Computed values

- monoclinic Cd4S2SeTe (space group Pm, monoclinic): r2SCAN+rVV10 atomic volume 23.3 A^3/atom
- orthorhombic NbMo3Se8 (space group Pmm2, orthorhombic), uniaxial strain ∥ [001]: -3%: r2SCAN+D3(BJ) longest Nb–X distance (X = first-shell neighbor) 2.562 Å, avg. transverse strain εT 0.689 %
- rhombohedral Sc2SnHfO6 (space group R-3, rhombohedral), at 3 gigapascals: r2SCAN+rVV10 reciprocal of the direction-averaged inverse hole effective mass 1.477 m0
- PbSi5C6 (space group P3m1): r²SCAN CBM effective mass 0.40 m0
- tetragonal Eu2NiIn8 (space group P4/mmm, tetragonal): PBE+U net magnetization 0.00 μB per atom
- Ti3Nb3C2N4 (space group P3m1): LDA formation energy from the elements -1.50 eV/atom
- TiCu (space group C2/m): EAM (force field) (remark: doubtful: it relaxed to a cell whose proportions differ from the given one's by over 8%) atomic volume 15.3 A^3/atom; vs experimental value: TiCu (P4/mmm): volume 14.08 Å³/atom (diffraction)
- orthorhombic Ta2S5 (space group Pmm2, orthorhombic): GGA-PBE a-axis length 4.701 Å, cell length b 8.971 Å, unit-cell parameter c 7.597 Å, density 5.414 g/cm3, mean nearest-neighbour distance 2.355 Å, minimum pair distance r_min around Ta sites 2.257 Å
- FeCuSi4 (space group R-3m): PET-OMat-S (machine-learned potential) B0 135 GPa
- hexagonal BN (space group P-6m2, hexagonal): rev-vdW-DF2 elastic stiffness coefficient c33 36.49 GPa, elastic stiffness coefficient c44 6.21 GPa
- Rb2AuMnCl6 (space group P-3m1): MACE-MPA-0 (machine-learned potential) atomic volume 28.7 A^3/atom
- rhombohedral CuZnSn2O6 (space group R3, rhombohedral): rVV10 net magnetization 0.10 μB per atom